Simulation summary

r2SCAN+D3(BJ)-ATM run on Cd2SiO4 (I-42m) (remark: without LO-TO splitting) finished: highest-frequency Γ mode without LO–TO splitting = 911 cm⁻¹
PET-OMat-S (machine-learned potential) run on intermetallic Ag2CuSn (Pmmm) (remark: without LO-TO splitting) finished: highest-frequency Γ mode without LO–TO splitting = 151 cm⁻¹
r²SCAN run on intermetallic Ta2CuPdAl2 (C2/m) (remark: without LO-TO splitting) finished: highest-frequency Γ mode without LO–TO splitting = 497 cm⁻¹
r2SCAN+D3(BJ)-ATM run on BaMgBO3F (P-6) (remark: without LO-TO splitting) finished: highest-frequency Γ mode without LO–TO splitting = 1249 cm⁻¹
GGA-PBEsol run on GeSiC2 (R3m) (remark: without LO-TO splitting) finished: highest-frequency Γ mode without LO–TO splitting = 927 cm⁻¹
PET-OMAD-S (machine-learned potential) run on lanthanum zirconium boride LaZrB4 (P6/mmm) (remark: without LO-TO splitting) finished: highest-frequency Γ mode without LO–TO splitting = 786 cm⁻¹
r²SCAN run on CsGeH3 (R3m) (remark: without LO-TO splitting) finished: highest-frequency Γ mode without LO–TO splitting = 1738 cm⁻¹
PET-OMat-S (machine-learned potential) run on B7NP6 (I-4m2) (remark: without LO-TO splitting) finished: highest-frequency Γ mode without LO–TO splitting = 867 cm⁻¹
revPBE0 run on CdB2TiO6 (R-3) (remark: without LO-TO splitting) finished: highest-frequency Γ mode without LO–TO splitting = 1229 cm⁻¹
GGA-PBEsol run on LiBaSb (P63/mmc) (remark: without LO-TO splitting) finished: highest-frequency Γ mode without LO–TO splitting = 334 cm⁻¹
r²SCAN run on B20 NiSi (P213), -1.2% uniaxial strain along [001] (remark: without LO-TO splitting) finished: highest-frequency Γ mode without LO–TO splitting = 394 cm⁻¹ [experiment: NiSi (Pnma): highest zone-centre phonon 398 cm⁻¹ (film, Raman scattering at room temperature)]
HSE12s run on wolframite-type ScTaO4, +1.5% biaxial strain in (010), no Poisson relaxation (remark: without LO-TO splitting) finished: highest-frequency Γ mode without LO–TO splitting = 832 cm⁻¹